PBE0 run on filled skutterudite LaRu4Sb12 finished: elastic constant C33 = 225 GPa, elastic constant C44 = 42.5 GPa, elastic constant C66 = 42.5 GPa
HSEsol run on CsCl-type CsI (Pm-3m, #221) finished: elastic constant C33 = 24.6 GPa, elastic constant C44 = 6.7 GPa, elastic constant C66 = 6.7 GPa [measured: C44 6.2 GPa (single crystal, 298 K, adiabatic)]
vdW-DF2 run on CoSb3 (Im-3) finished: elastic constant C33 = 132 GPa, elastic constant C44 = 38.9 GPa, elastic constant C66 = 38.9 GPa
optB86b-vdW run on Cs2AgBiBr6 (Fm-3m) finished: elastic constant C33 = 45.9 GPa, elastic constant C44 = 7.7 GPa, elastic constant C66 = 7.7 GPa [measured: C44 10.1 GPa (single crystal, 293 K, Brillouin light scattering)]
AM05 run on B27 FeB finished: elastic constant C33 = 560 GPa, elastic constant C44 = 222 GPa, elastic constant C66 = 225 GPa
PBE0 run on 211 MAX phase Nb2AlC finished: elastic constant C33 = 327 GPa, elastic constant C44 = 154 GPa, elastic constant C66 = 125 GPa
HSE06+D3 run on cubic Lu2O3 finished: elastic constant C33 = 252 GPa, elastic constant C44 = 85.2 GPa, elastic constant C66 = 85.2 GPa
DFT (PBEsol) run on ZrB12 (zirconium boride) (Fm-3m, #225) finished: elastic constant C33 = 442 GPa, elastic constant C44 = 258 GPa, elastic constant C66 = 258 GPa [measured: C44 265 GPa (low-temperature measurement)]
AM05 run on gray As finished: elastic constant C33 = 51.1 GPa, elastic constant C44 = 49.7 GPa, elastic constant C66 = 51.3 GPa [measured: C33 59.1 GPa (α-As), C44 22.6 GPa (α-As), C66 50 GPa (single crystal, ultrasonic pulse echo)]
HSE06+D3 run on rock-salt LaS finished: elastic constant C33 = 244 GPa, elastic constant C44 = 22.3 GPa, elastic constant C66 = 22.3 GPa
revTPSS run on Sr(NO3)2 (Pa-3, #205) finished: elastic constant C33 = 40.7 GPa, elastic constant C44 = 16.9 GPa, elastic constant C66 = 16.9 GPa [measured: C44 14.6 GPa (single crystal, 293 K, ultrasonic)]
r²SCAN0 run on galenobismutite (PbBi2S4) (remark: it relaxed far from the starting structure) finished: elastic constant C33 = 72.9 GPa, elastic constant C44 = 31.0 GPa, elastic constant C66 = 14.5 GPa
optB88-vdW run on gillespite (BaFeSi4O10) finished: elastic constant C33 = 95.7 GPa, elastic constant C44 = 19.7 GPa, elastic constant C66 = 41.2 GPa
rev-vdW-DF2 run on chalcopyrite CuAlS2 finished: elastic constant C33 = 116 GPa, elastic constant C44 = 47.9 GPa, elastic constant C66 = 47.2 GPa
r²SCAN0 run on rock-salt AgBr (Fm-3m) finished: elastic constant C33 = 63.9 GPa, elastic constant C44 = 8.3 GPa, elastic constant C66 = 8.3 GPa [measured: C44 7.3 GPa (single crystal, 298 K)]
SCAN run on α-BiB3O6 (C2, #5) finished: elastic constant C33 = 133 GPa, elastic constant C44 = 12.5 GPa, elastic constant C66 = 74.0 GPa
PBE0 run on CrOCl (Pmmn, #59) finished: elastic constant C33 = 2.5 GPa, elastic constant C44 = 0.7 GPa, elastic constant C66 = 57.4 GPa
RPBE run on MnB4 (P21/c) finished: elastic constant C33 = 514 GPa, elastic constant C44 = 229 GPa, elastic constant C66 = 223 GPa
rVV10 run on skutterudite CeRu4Sb12 finished: elastic constant C33 = 180 GPa, elastic constant C44 = 42.3 GPa, elastic constant C66 = 42.3 GPa
RPBE run on hcp Co (P63/mmc) finished: elastic constant C33 = 375 GPa, elastic constant C44 = 87.9 GPa, elastic constant C66 = 86.3 GPa [measured: C33 358.1 GPa (single crystal, 300 K), C44 78.3 GPa (hexagonal, single crystal, 293 K), C66 71 GPa (hexagonal, single crystal)]
revTPSS run on chalcopyrite ZnGeAs2 (I-42d) finished: elastic constant C33 = 99.5 GPa, elastic constant C44 = 51.0 GPa, elastic constant C66 = 50.0 GPa
r²SCAN0 run on NaCl-type YSb finished: elastic constant C33 = 158 GPa, elastic constant C44 = 33.5 GPa, elastic constant C66 = 33.5 GPa
PBE+D3 run on Cu6Sn5 (C2/c) finished: elastic constant C33 = 145 GPa, elastic constant C44 = 35.2 GPa, elastic constant C66 = 42.3 GPa
RPBE run on Mg48Si34O85(OH)62 (Pm, #6) finished: elastic constant C33 = 178 GPa, elastic constant C44 = 60.3 GPa, elastic constant C66 = 12.3 GPa
r²SCANh run on brownmillerite Sr2Co2O5 (Ima2, #46) finished: elastic constant C33 = 201 GPa, elastic constant C44 = 54.2 GPa, elastic constant C66 = 61.9 GPa
HSE06+D3 run on Cr2GeC MAX phase finished: elastic constant C33 = 241 GPa, elastic constant C44 = 119 GPa, elastic constant C66 = 90.8 GPa
PBE+D3 run on cubic Laves phase GdAl2 finished: elastic constant C33 = 178 GPa, elastic constant C44 = 65.5 GPa, elastic constant C66 = 65.5 GPa [measured: C44 64.61 GPa (4 K, measured elastic constants)]
hybrid DFT (HSE06) run on L12 Cu3Au (Pm-3m) finished: elastic constant C33 = 164 GPa, elastic constant C44 = 66.9 GPa, elastic constant C66 = 66.9 GPa [measured: C44 66.3 GPa (fcc, single crystal, ordered)]
vdW-DF-cx run on infinite-layer LaNiO2 finished: elastic constant C33 = 254 GPa, elastic constant C44 = 51.5 GPa, elastic constant C66 = 81.5 GPa
B3LYP run on antifluorite Li2O finished: elastic constant C33 = 219 GPa, elastic constant C44 = 61.4 GPa, elastic constant C66 = 61.4 GPa [measured: C44 59 GPa (300 K, inelastic neutron scattering)]
optB88-vdW run on C14 TiCr2 finished: elastic constant C33 = 290 GPa, elastic constant C44 = 49.5 GPa, elastic constant C66 = 81.5 GPa
HSEsol run on CsCl-type CsBr (Pm-3m) finished: elastic constant C33 = 31.9 GPa, elastic constant C44 = 8.5 GPa, elastic constant C66 = 8.5 GPa [measured: C44 7.5 GPa (CsCl structure, single crystal, 298 K, adiabatic, ultrasonic)]